When InS (β, orthorhombic) is measured, the smallest direct gap is 2.58 eV. At the GW (G₀W₀@LDA) level, InS [No. 12] shows a theoretical minimum direct band gap of 1.969 eV. According to HSE06@PBE, ordered In0.25Al0.75N [No. 6] has a theoretical minimum direct band gap of 3.328 eV. According to HSE06@PBE, Y3GaN4 [P3m1] (at 16 GPa) has a theoretical minimum direct band gap of 2.001 eV. According to r2SCAN, ordered Hf0.25Zr0.25Ti0.5O2 [No. 89] (-3% uniaxial strain parallel to [110]) has a theoretical minimum direct band gap of 3.321 eV. According to HSE06@PBE, ordered AlP0.75As0.25 [No. 121] (+0.5% equibiaxial strain in (001)) has a theoretical minimum direct band gap of 2.168 eV. As measured, unstrained CsCdBr3 (P63/mmc) has an optical gap of 4.1 eV (experimental value quoted from earlier work). According to PBEsol, cubic perovskite CsCdBr3 [No. 221] (fixed CsGeBr3 cell) has a theoretical minimum direct band gap of 1.080 eV. According to GLLB-SC, GeSi2C3 [No. 186] has a theoretical minimum direct band gap of 4.273 eV. At the HSE03 level, ordered AlP0.5Sb0.5 [No. 160] shows a theoretical minimum direct band gap of 0.954 eV. At the HSE06 level, ScAlO3 [No. 155] (+0.75% equibiaxial strain in (10-10)) (remark: doubtful: the step to a band edge, which was taken from another method's bands, may not hold here) shows a theoretical minimum direct band gap of 6.415 eV. At the B3PW91 level, SnCSi6 [P-42m] shows a theoretical minimum direct band gap of 0.983 eV. According to PW91, an ultrathin sheet of SnS2 has a theoretical minimum direct band gap of 1.762 eV. Measurements on Ga0.25Al0.75N (alloy, wurtzite, P63mc) find a band gap of 5.25 eV (film, 300 K, deep-UV photoluminescence). At the HSE06 level, ordered Ga0.25Al0.75N [No. 215] (at 16 gigapascals) shows a theoretical minimum direct band gap of 4.728 eV. At the HSE06@PBE level, orthorhombic CsPbBr3 [No. 62] shows a theoretical minimum direct band gap of 2.702 eV. Measurements on SnI2 (layered 2H-PbI2 type (1T) monolayer, P-3m1) find a band gap of 2.9 eV (monolayer, film, scanning tunnelling spectroscopy). At the HSE06 level, SnI2 [No. 136] shows a theoretical minimum direct band gap of 2.190 eV. At the PBEsol level, Y2PbZrO6 [No. 155] shows a theoretical minimum direct band gap of 1.932 eV. At the SCAN level, LiTi2N3 [No. 63] shows a theoretical minimum direct band gap of 0.153 eV. When unstrained GaP (F-43m) is measured, the smallest direct gap is 2.74 eV (gap at the Γ point). At the PBE0 level, zinc-blende GaP [F-43m] (on the lattice of AlP) shows a theoretical minimum direct band gap of 3.074 eV. According to rev-vdW-DF2, InScO3 [P63/mmc] (+1.5% biaxial strain in the (0001) plane) has a theoretical minimum direct band gap of 2.218 eV. When unstrained HfO2 (monoclinic, P21/c) is measured, the smallest direct gap is 5.61 eV (powder, 300 K, diffuse reflectance). According to GW (G₀W₀@PBE), anatase HfO2 (-1% equibiaxial strain in (001)) has a theoretical minimum direct band gap of 6.686 eV. Experiment gives Ga0.75Al0.25As (alloy, F-43m) a band gap of 1.81 eV (film, 300 K, direct, reflectivity). At the HSE06@PBE level, ordered Ga0.75Al0.25As [No. 6] (-2% equibiaxial strain in (001)) shows a theoretical minimum direct band gap of 1.516 eV. According to rSCAN, an ultrathin sheet of ordered Sn0.5Ge0.5SSe has a theoretical minimum direct band gap of 0.758 eV. According to HSE06, Sc2InYN4 [No. 65] has a theoretical minimum direct band gap of 1.853 eV. At the PBE0@PBE level, ZrSi2N4 [No. 11] shows a theoretical minimum direct band gap of 4.005 eV. When Mg0.5Zn0.5O (alloy, P63mc) is measured, the band gap is 4.5 eV (film). According to LAK, ordered Mg0.5Zn0.5O [No. 156] (-2% equibiaxial strain in (0001)) has a theoretical minimum direct band gap of 2.477 eV.